double perovskite Y2NiMnO6: theory against experiment

### Curie temperature
| source | value | notes |
|---|---|---|
| r2SCAN+U | 117 K | calculated |
| expt. | 81 K | from the magnetisation's slope with temperature, on a polycrystal |

### Curie-Weiss temperature
| source | value | notes |
|---|---|---|
| r2SCAN+U | 161 K | calculated |
| expt. | 84 K | by magnetic susceptibility, on a polycrystal |

### Band gap
| source | value | notes |
|---|---|---|
| PBE | 1.15 eV | calculated |
| r2SCAN | 1.90 eV | calculated |
| r2SCAN+U | 2.10 eV | calculated |
| HSE06 | 3.02 eV | calculated |
| r2SCAN+U+rVV10 | 2.11 eV | calculated |
| expt. | 1.68 eV | monoclinic B-site ordered double perovskite, ceramic, UV-visible absorption |

### Net moment
| source | value | notes |
|---|---|---|
| r2SCAN | 0.5 μB/atom | calculated |
| r2SCAN+U | 0.5 μB/atom | calculated |
| PBE | 0 μB/atom | calculated |
| r2SCAN+U+rVV10 | 0.5 μB/atom | calculated |
| PBE+U | 0.5 μB/atom | calculated |
| expt. | 0.485 μB | saturation moment per atom, polycrystal, magnetisation at 5 K and 5 T |
| expt. | 0.497 μB | saturation moment per atom, polycrystal, 5 K, magnetization up to 5 T |